Simulation summary

HfAuAl [F-43m], -0.5% biaxial strain in the (001) plane | PBEsol on HSE06 bands+SOC (remark: doubtful) | isotropically averaged hole mobility (T = 300 K) 41.51 cm2/V·s | average hole drift mobility in the plane of strain at room temperature 43.09 cm2/V·s | hole mobility perpendicular to the strained plane at room temperature 38.34 cm2/V·s
trigonal BaSi2 | r2SCAN (remark: without LO-TO splitting) | highest optical phonon frequency at Γ 402 cm^-1 [measured: BaSi2 (orthorhombic, Pnma): highest zone-centre phonon 486 cm⁻¹ (film, Raman microscopy)]
K2PdH2 [I4/mmm, no. 139] | HSE06 | heat of formation -0.33 eV atom⁻¹
CoNi2 [I4/mmm, no. 139], -1% biaxial strain in the (001) plane | SevenNet-0 (machine-learned potential) | strain-induced change in total energy 1.429 meV per atom | average in-plane normal stress (+ tensile, − compressive) -2.148 GPa
MoAl [Pmma, no. 51] | HSE06 (remark: doubtful: it includes the strain energy of another functional's geometry) | heat of formation -0.11 eV atom⁻¹
TiGe [P213, no. 198] | PBEsol | crystal density 6.292 g/cm³ | nearest-neighbor distance averaged over all atoms 2.609 Å | lattice parameter a 5.029 Å | mean distance between the titanium site and the 13 closest atoms 2.878 Å [measured: TiGe (orthorhombic, Pmm2): density 5.86 g/cm³]
Al5As3O3 [Pmm2, no. 25] | r2SCAN | calculated bandgap 0.37 eV
InGa3AsSb3 [Cm] | TASK | calculated bandgap 0.00 eV